First-principles data

At the DFT-r2SCAN level, Co3PtSi4 [R3] shows a density of states within about 0.2 eV of the Fermi level of 0.424 states/eV per atom. At the PET-OMAD-S (machine-learned potential) level, B13Si2 [R-3m] shows an energy of formation of 0.26 eV/atom. According to PBE+D3(BJ), ZrSSe [P2/m] has a mean distance from the Zr site to its 6 nearest neighbours of 2.621 Å. According to DFT-PBE, a sheet of W3SSe5 has a mean distance to the nearest neighbour of 2.503 Å, a height between the outermost atoms of 3.422 Å, a lattice constant a of 3.298 Å, a lattice constant b of 17.12 Å and a mean distance from the W site to its 6 nearest neighbours of 2.526 Å. At the DFT-PBEsol level, LiCu3O2 [R-3m] shows a lowest optical phonon at the zone centre (negative if imaginary) of 68.08 cm⁻¹. According to DFT-PBEsol, NbZrCN [R3m] has a density of states within about 0.2 eV of the Fermi level of 0.325 states/eV per atom and a mean Fermi velocity of 6.755 10⁵ m/s. In experiments on ZnSnO3 (R-3) at ambient pressure, the band gap is 3.7 eV (powder, optical absorption). At the PBE0@PBE level, zinc tin trioxide [C2/m] (P = 3 GPa) shows a calculated band gap of 3.18 eV. According to DFT-PBE, ZrTi2GeO8 [P2] (uniaxial strain ε = +3% along [010]) has a mean electron mass of 1.08 m_e. At the PBE+D3(BJ) level, InGaSSe [P-6m2] shows a hole mass (harmonic mean over directions) of 0.400 m_e, a shear modulus (Hill average) of 18.09 GPa, a Young's modulus (Hill average) of 45.09 GPa, an elastic constant C11 of 80.86 GPa and an elastic constant C12 of 24.91 GPa. According to r2SCAN+rVV10+SOC, Sn3Pb3Si2 [P3m1] has a volume of 32.6 Å³/atom. According to DFT-PBEsol, Ta2MoCo9 [R-3m] (uniaxial strain ε = -1.6% along [0001]) has a density of states within about 0.4 eV of the Fermi level of 0.965 states/eV per atom, an energy relative to the unstrained cell of 4.266 meV/atom and a uniaxial stress, positive in tension of -7.395 GPa. According to CHGNet 0.3.0 (machine-learned potential), Zr2Nb3C2N3 [R3m] (at 3 GPa) has a volume of 11.6 Å³/atom. At the HSE06@PBE level, a 2D form of BiSb5Se9 (+0.8% in-plane uniaxial strain perpendicular to the shortest lattice vector) shows an electron affinity of 4.69 eV. According to DFT-r2SCAN, Ge5Si9 [C2] (biaxial ε∥ = -0.8%, (001) plane) has a hole mass (harmonic mean over directions) of 0.187 m_e, an energy relative to the unstrained cell of 1.641 meV/atom and a mean in-plane stress, positive in tension of -1.571 GPa. At the DFT-PBE level, InBP2 [R3m] (biaxial ε∥ = -1.2%, (0001) plane) shows a density of states within about 0.2 eV of the Fermi level of 0.095 states/eV per atom, an energy relative to the unstrained cell of 2.584 meV/atom and a mean in-plane stress, positive in tension of -1.677 GPa. According to DFT-PBEsol, SrNiO2 [Pnma] (lattice parameters set to SrZnO2 values) has a calculated band gap of 0.00 eV.